{"compound": "Co2PtNi", "space_group": "Cmmm", "system": "-0.75% uniaxial strain along [001]", "method": "DFT (PBEsol)", "maximum first-shell Ni–neighbour separation r_max [Å]": 2.561, "average lateral strain [%]": 0.193}
{"compound": "VTaC2", "space_group": "P4/mmm", "method": "DFT (PBE)", "lattice parameter a [Å]": 3.078, "c-axis length [Å]": 4.333, "ρ [g/cm^3]": 10.35, "mean nearest-neighbor separation [Å]": 2.167}
{"compound": "ordered InGa0.5Al0.5O3", "space_group": "P-6m2", "method": "RPBE", "ΔE_f [eV per atom]": -1.8}
{"compound": "Mn1 Te1", "space_group": "P63/mmc", "system": "at 1 GPa", "method": "WC", "average Fermi velocity [10⁵ m/s]": 3.211, "maximum site-projected spin moment [Bohr magnetons]": 3.766, "measured": "Mn1 Te1 (P63/mmc): ordered moment = 4.62 μB (for Mn, at 2 K, by neutron diffraction, on a single crystal)"}
{"compound": "B2 Fe1 Ni1", "space_group": "Amm2", "method": "DFT (r2SCAN)", "remark": "doubtful: it includes the strain energy of another functional's geometry", "ΔE_f [eV per atom]": -0.3}
{"compound": "ordered In0.5Ga0.5P0.5As0.5", "space_group": "Pmn21", "system": "-2% equibiaxial strain in (001)", "method": "DFT (PBE)", "theoretical bandgap [eV]": 0.3}
{"compound": "B2 CsAu", "method": "DFT (PBEsol)", "atomic volume [Å^3/atom]": 36, "measured": "volume = 38.60 Å³/atom (293 K, diffraction)"}
{"compound": "MgInAlO4", "space_group": "Imma", "system": "-2.25% biaxial strain in the (001) plane", "method": "DFT (r2SCAN)", "maximum first-shell Al–neighbour separation r_max [Å]": 1.958, "strain component in the direction normal to (001) [%]": 2.197}